formula, space group, functional, calculated band gap [eV], expt.
Ba2CdB6O12, R-3, r2SCAN meta-GGA, 5.14, "band gap 4.59 eV (powder, UV-vis-NIR diffuse reflectance)"
half-Heusler MgLiSb, -, HSE06 hybrid DFT, 1.66, -
rhombohedral La2Ca3Te6, "R-3m, no. 166", r2SCAN+rVV10, 1.59, -
hexagonal GaCu3Sr2, "P6/mmm, no. 191", r2SCAN meta-GGA, 0.00, -
rhombohedral Mn3Ca2O8, "R-3m, no. 166", HSE06 hybrid DFT, 3.15, -
orthorhombic Zr2Li8N5, "Imm2, no. 44", r2SCAN meta-GGA, 0.00, -
Mg2B2O5, P-1, HSE06 hybrid DFT, 7.17, -
trigonal Cs2AgInBr6 (cesium silver indium bromide), "P-3m1, no. 164", HSEsol, 2.91, "Cs2AgInBr6 (Fm-3m): optical gap 2.36 eV (powder, diffuse reflectance)"